{"formula": "rhombohedral LiSbSe2", "sg": "#166", "xc": "PET-MAD-S 1.6 (machine-learned potential)", "polycrystalline shear modulus in the Voigt-Reuss-Hill approximation [GPa]": 24.41, "Young's modulus E in the Hill approximation [GPa]": 60.50, "elastic stiffness constant C11 [GPa]": 79.26, "elastic stiffness constant C12 [GPa]": 22.80, "elastic stiffness constant C13 [GPa]": 21.09, "elastic stiffness constant C33 [GPa]": 62.16}
{"formula": "In6PNAs4", "sg": "Pmm2", "case": "-2.4% biaxial strain in the (001) plane", "xc": "PBE", "computed energy gap [eV]": 0.0}
{"formula": "orthorhombic GeWO5", "sg": "#51", "xc": "PBE", "remark": "doubtful", "average DOS within approximately ±0.4 eV of the Fermi level [states/eV per atom]": 0.173}
{"formula": "monoclinic GeSiO4", "sg": "#5", "xc": "PBE", "computed lowest direct bandgap [eV]": 4.252}
{"formula": "BaPd2Sb2", "sg": "P4/mmm", "case": "+1% biaxial strain in the (001) plane", "xc": "r2SCAN", "volume per atom [Å^3/atom]": 26}
{"formula": "trigonal InAlN2", "sg": "#156", "xc": "PBE0", "computed energy gap [eV]": 2.8, "measured": "Al0.5In0.5N (alloy, wurtzite, P63mc): optical gap 2.56 eV (film, sputtered on sapphire, degenerate n-type 10^20-10^21 cm-3, Burstein-Moss shifted)"}
{"formula": "tetragonal HfTiO4", "sg": "#109", "xc": "TPSS", "computed energy gap [eV]": 2.4, "measured": "HfTiO4 (orthorhombic, Pbcn): optical gap 3.42 eV (film, annealed, indirect allowed transition, XPS Hf:Ti 0.38:0.62, optical absorption)"}
{"formula": "MnAl2O4 spinel", "xc": "r2SCAN", "largest local magnetic moment (spin contribution) [Bohr magnetons]": 4.440, "measured": "ordered moment 3.91 μB (cubic, for Mn, 4.2 K)"}
{"formula": "Zr2Ti3N5", "sg": "I4/mmm", "case": "-0.75% biaxial strain in the (001) plane", "xc": "RPBE", "average DOS within approximately ±0.2 eV of the Fermi level [states/eV per atom]": 0.435, "ΔE vs. the undeformed cell [meV per atom]": 2.391, "mean in-plane stress σ_∥ (positive = tensile) [GPa]": -4.496}
{"formula": "hexagonal Ti3C2Si", "sg": "#194", "case": "under biaxial strain of +2.4% in the (0001) plane", "xc": "PBEsol", "volume per atom [Å^3/atom]": 12, "measured": "unstrained Ti3C2Si (P63/mmc): volume 11.89 Å³/atom (diffraction)"}
{"formula": "tetragonal SrZn2PAs", "sg": "#99", "xc": "r2SCAN", "harmonic mean of the directional hole effective masses [m0]": 0.371}
{"formula": "tetragonal Ga2Al2PSb3", "sg": "#115", "xc": "PBEsol", "Θ_D (elastic) [K]": 294.6, "harmonic mean of the directional hole effective masses [m0]": 0.131}
{"formula": "cubic CoAl", "sg": "#198", "case": "+2.4% shear, axes [110] and [001]", "xc": "EAM (force field)", "ΔE vs. the undeformed cell [meV per atom]": 1.511, "shear stress [GPa]": 1.833}
{"formula": "elpasolite Cs2LiYCl6", "sg": "Fm-3m", "case": "-1.6% uniaxial strain along [001]", "xc": "PBE", "static dielectric constant κ": 16}
{"formula": "cubic SnSiO4", "sg": "#216", "xc": "GW (G0W0 from LDA)", "computed lowest direct bandgap [eV]": 5.992}
{"formula": "trigonal Sc2Ge2Te5", "sg": "#156", "case": "P3m1 ordering, 36% unlike pairs", "xc": "rev-vdW-DF2", "volume per atom [Å^3/atom]": 29}
{"formula": "AlIn4GaTe3Se3", "case": "2D sheet", "xc": "rSCAN", "computed lowest direct bandgap [eV]": 1.978}
{"formula": "orthorhombic Ru7Ni3", "sg": "#38", "case": "under biaxial strain of -0.8% in the (100) plane", "xc": "r2SCAN", "computed energy gap [eV]": 0.0}
{"formula": "monoclinic HfZrS4", "sg": "#12", "case": "under biaxial strain of -0.5% in the (100) plane", "xc": "PBE+D3(BJ)", "maximum distance from Hf to its first-shell neighbors [Å]": 2.534, "strain component in the direction normal to (100) [%]": 0.193}
{"formula": "InGaTe2", "case": "2D sheet", "xc": "PBE", "average nearest-neighbour interatomic distance [Å]": 2.717, "vertical distance between the top and bottom atoms [Å]": 5.324, "unit-cell parameter a [Å]": 4.240, "mean Te-site bond distance (CN = 3) [Å]": 2.793}
{"formula": "YSc2InN4", "sg": "Cmme", "xc": "PET-OMAD-S (machine-learned potential)", "ΔE_f [eV atom⁻¹]": -1.4}
{"formula": "monoclinic Th2Sb2SeS", "sg": "#11", "case": "at p = 3 GPa", "xc": "PBEsol", "average DOS within approximately ±0.4 eV of the Fermi level [states/eV per atom]": 0.569}
{"formula": "trigonal LaHfTaO6", "sg": "#149", "xc": "PBE", "remark": "doubtful", "electron effective mass [m0]": 1.72}
{"formula": "hexagonal Ni8Ge3Si", "sg": "#187", "xc": "r2SCAN", "unit-cell parameter a [Å]": 3.953, "unit-cell parameter c [Å]": 10.03, "density ρ [g/cc]": 8.756, "average nearest-neighbour interatomic distance [Å]": 2.349}
{"formula": "trigonal Si3Ge2Sn", "sg": "#156", "case": "uniaxial strain ε = +1.5% along [1-100]", "xc": "GFN1-xTB (tight binding)", "ΔE vs. the undeformed cell [meV per atom]": 1.257, "axial stress under uniaxial loading (tensile positive) [GPa]": 1.194}
{"formula": "SrCaF4", "sg": "Fd-3m", "xc": "PET-MAD-S 1.6 (machine-learned potential)", "energy relative to the ordered R-3m structure [meV per atom]": 0.078}
{"formula": "TeO3", "sg": "R-3c", "xc": "r2SCAN", "volume per atom [Å^3/atom]": 12, "measured": "volume 11.35 Å³/atom (diffraction)"}
{"formula": "trigonal Al2PAs", "sg": "#156", "xc": "PBE", "remark": "without LO-TO splitting", "ω_max(Γ) [cm⁻¹]": 404}
{"formula": "rhombohedral CuZnSe2", "sg": "#160", "case": "under biaxial strain of -2% in the (0001) plane", "xc": "PBE", "volume per atom [Å^3/atom]": 22}
{"formula": "tetragonal BaCuPbO4", "sg": "#107", "xc": "SevenNet-l3i5 (machine-learned potential)", "volume per atom [Å^3/atom]": 15}
{"formula": "SiSn", "sg": "P63mc", "case": "started as P63mc (form 1)", "xc": "PET-MAD-S 1.6 (machine-learned potential)", "energy relative to the R3m phase [meV per atom]": 0.46}
{"formula": "Na3VAs2Cl2", "sg": "Fmm2", "case": "at 0.5 GPa", "xc": "PBE", "volume per atom [Å^3/atom]": 25}